Computed values

With optB88-vdW, we obtain for neutral arsenic on the gallium site (As<sub>Ga</sub>) in AsGaInN [No. 160] (28-atom cell) an electronic DOS in a window of about ±0.4 eV centered on the Fermi energy of 0.144 states/eV per atom.
Calculations on Ba<sub>2</sub>O<sub>6</sub>TiZr [No. 123] with PBE yield a lattice parameter a of 5.823 angstrom, a unit cell dimension c of 4.155 angstrom, a mass per unit volume of 6.009 g/cm3, a ⟨d<sub>NN</sub>⟩ of 2.203 angstrom and a mean separation ⟨d⟩ between barium and its 12 closest neighbors of 2.921 angstrom.
Calculations on the (110) surface of zinc-blende InSb [F-43m] (4.7 Å film) with HSEsol yield a VBM depth below vacuum of 5.3 eV. Measurements on it find an ionisation energy of 4.77 eV (single crystal, (110) face, 300 K, p-type, 5e14 cm-3, photoelectric emission).
Calculations on neutral indium on the aluminum site (In<sub>Al</sub>) in AlInO<sub>4</sub>Zn [No. 160] (49-atom cell, from the pure elements) with PET-OMat-S (machine-learned potential) yield a defect formation energy of 3.8 eV.
Calculations on Cl<sub>4</sub>Li<sub>2</sub>Mn [No. 69] with PBE yield a highest spin moment of any atom of 4.382 Bohr magnetons.
Calculations on CaF<sub>4</sub>Zn(010) surface [No. 65] (14.1 Å film) with PBE0@PBE yield a calculated band gap of 7.7 eV.
With SCAN, we obtain for Al substituting for Hg (next to 3 S and 1 Se) in Hg2Zn3S2Se3 [Cm] (1 in 6) (remark: doubtful: the moment doesn't fit the electron count, so bands are partly filled on this k-mesh) a calculated E<sub>LUMO</sub> − E<sub>HOMO</sub> of 0.000 eV.
With r2SCAN, we obtain for a neutral vacant iridium site (Va<sub>Ir</sub>) in A15 IrNb<sub>3</sub> (32-atom cell) an electronic DOS in a window of about ±0.4 eV centered on the Fermi energy of 0.785 states/eV per atom.
With PBEsol, we obtain for tetragonal Pt<sub>2</sub>Si(100) surface (3.9 Å film) a ⟨d<sub>NN</sub>⟩ of 2.410 angstrom, a slab thickness between the outermost nuclei of 1.949 angstrom and a minimum nearest-neighbour distance of 2.410 angstrom.
Calculations on the (001) surface of B20 RuGe [P213] (7.3 Å film) with SevenNet-0 (machine-learned potential) yield a γ<sub>surf</sub> of 1.2 J m⁻².
Calculations on NTa<sub>2</sub>(10-10) surface [No. 164] (13.4 Å film) with PBE yield a vacuum work function of 4.0 eV.
With PBE+D3(BJ), we obtain for Hg<sub>2</sub>Mg<sub>2</sub>S<sub>3</sub>Se(11-20) surface [No. 160] (10.5 Å film) an EA of 4.5 eV.
Calculations on HgS<sub>3</sub>Se<sub>3</sub>Zn<sub>5</sub> [No. 156] with MACE-MPA-0+D3(BJ) (machine-learned potential) yield an enthalpy of formation of -0.7 eV per atom.
With PBEsol, we obtain for the (111) surface of Nb [Im-3m] (17.9 Å film) a ⟨d<sub>NN</sub>⟩ of 2.740 angstrom, a slab thickness between the outermost nuclei of 16.30 angstrom and a minimum nearest-neighbour distance of 2.552 angstrom.
With PBE, we obtain for CuAg2TaS2Te2 [Cmm2] a V/N of 28 Å^3/atom.
With PBE+D3(BJ), we obtain for a carbon substitutional on nitrogen (C<sub>N</sub>) (site 1 of 2) in beta-N<sub>4</sub>Si<sub>3</sub> (3.12% C) a net spin magnetization integrated over the cell of 1 Bohr magnetons and a highest spin moment of any atom of 0.772 Bohr magnetons.
Calculations on neutral germanium on the gallium site (Ge<sub>Ga</sub>) (next to 1 Ga and 3 Te) in CaGa<sub>2</sub>GeTe [No. 186] (30-atom cell, from the pure elements) with PBE yield a defect formation energy of 1.1 eV.
With PBE+rVV10L, we obtain for a sheet of MoNbSe<sub>4</sub> [No. 51] (3 layers) an electronic DOS in a window of about ±0.2 eV centered on the Fermi energy of 0.629 states/eV per atom.
With r2SCAN+rVV10, we obtain for a neutral vacant oxygen site (Va<sub>O</sub>) (next to 2 Mg and 4 Ni) in MgNiO<sub>2</sub> [No. 12] (24-atom cell, from the pure elements) (remark: doubtful: it includes the strain energy of another functional's geometry) a defect formation energy of 5.1 eV.
Calculations on CoCuNi<sub>2</sub>(110) surface [No. 25] (6.0 Å film) with PBEsol yield a γ<sub>surf</sub> of 2.1 J m⁻².
With PBEsol+D3, we obtain for a sheet of ordered MgBr<sub>0.5</sub>Cl<sub>1.5</sub> [No. 12] (1 layer) a VBM depth below vacuum of 7.9 eV.
With PBEsol, we obtain for BiLiMg(110) surface [No. 216] (9.2 Å film) (remark: doubtful: the cells may differ in a second way, such as a distortion that only some of them made, so their differences needn't come from the stated change) an EA of 3.3 eV.
Calculations on the (100) surface of ThCr2Si2-type BaPd2As2 [I4/mmm] (4.5 Å film) with PBE yield a γ<sub>surf</sub> of 0.6 J m⁻².
Calculations on a neutral vacant gallium site (Va<sub>Ga</sub>) (site 2 of 4) in AlGa<sub>4</sub>InP<sub>6</sub> [No. 156] (36-atom cell, from the pure elements) with PET-OMat-S (machine-learned potential) yield a defect formation energy of 4.2 eV.
With LDA, we obtain for hexagonal Na<sub>3</sub>P(0001) surface [No. 194] (13.2 Å film) an EA of 1.8 eV.
With rev-vdW-DF2, we obtain for the (110) surface of IrCuAl2 [Cmme] (4.3 Å film) (remark: doubtful: it includes the strain energy of another functional's geometry) a γ<sub>surf</sub> of 1.8 J m⁻².
Calculations on a (010) film of ScInN2 (about 8 Å thick ({110} on the underlying cubic axes), with Al for the outermost Sc) with PBEsol yield a vacuum work function of 5.0 eV.
Calculations on AlAs<sub>6</sub>Ga<sub>3</sub>In<sub>2</sub> [No. 157] with PBEsol yield a V/N of 25 Å^3/atom.
Calculations on a sheet of Si3H (with Cl for the outermost H) with PBE yield an EA of 4.8 eV.
With PET-MAD-S 1.6 (machine-learned potential), we obtain for neutral hydrogen in an interstitial position (H<sub>i</sub>) in CMo<sub>2</sub>N<sub>2</sub>Nb [No. 156] (24-atom cell, from the pure elements) a defect formation energy of 0.8 eV.
Calculations on Cd3F2Br4 [I4/mmm] with PBEsol (remark: doubtful) yield a directionally averaged hole effective mass (harmonic mean) of 1.277 m_0.
With PET-OMat-S (machine-learned potential), we obtain for NiFe [P-6m2] a V/N of 10 Å^3/atom. When NiFe (P4/mmm) is measured, the volume is 11.49 Å³/atom (diffraction).